Formula & Space group & System & Functional & Volume [Å³/atom] & experimental value \\
\hline
tetragonal Ge3CdS2Te2 & P4/mmm, #123 & - & PET-MAD-S 1.6 (machine-learned potential) & 23.9 & - \\
LiGeTaO5 & C2/c & +2.4% uniaxial strain along [010] & PET-OMat-S (machine-learned potential) & 13.1 & unstrained LiGeTaO5 (C2/c): volume 12.59 Å³/atom (diffraction) \\